DFT results

When hexagonal Nb$_2$Hg [P6$_3$/mmc] is calculated with PW91, the energy of formation is 0.26 eV/atom.
When tetradymite-type Sb$_2$SeTe$_2$ (+1.6% biaxial strain in the (0001) plane, other dimensions held) is calculated with PET-OMat-S+D3(BJ) (machine-learned potential) (remark: without LO-TO splitting), the top optical phonon is 174 cm-1. In the lab, unstrained Sb2SeTe2 (rhombohedral tetradymite-type, R-3m) shows a highest zone-centre phonon of 168 cm⁻¹ (300 K, polarised micro-Raman).
We ran DFT (r2SCAN) on tetragonal Cu$_2$AlTi [P4mm] (on the lattice of TiCoCu2) and found that its density of states within about 0.2 eV of the Fermi level is 0.505 states/eV per atom and its mean Fermi velocity is 3.743 10⁵ m/s.
When NbSi2C3 [P3m1] (-3.6% biaxial strain in the (11-20) plane) is calculated with DFT (r2SCAN), the density of states within about 0.4 eV of the Fermi level is 0.255 states/eV per atom, the energy relative to the unstrained cell is 44.57 meV/atom and the mean in-plane stress, positive in tension is -17.16 GPa.
We ran HSE06@PBE on monoclinic ordered Ge$_{0.25}$Si$_{0.75}$O$_2$ [C2/m] and found that its computed smallest direct gap is 6.221 eV.
When trigonal Mo$_3$Nb$_2$HfN$_6$ [P3m1] is calculated with PET-OMAD-S (machine-learned potential), the energy of formation is -0.93 eV/atom.
We ran MS2 on monoclinic ordered Ga$_{0.75}$Al$_{0.25}$P [Cm] (-1% biaxial strain in the (010) plane) (remark: doubtful: the k-points may have missed a band edge, or a crossing of bands) and found that its mean electron mass is 0.38 m_e.
When orthorhombic MgSiAs$_2$O$_8$ [Amm2] is calculated with HSE06@PBE, the computed band gap is 4.16 eV.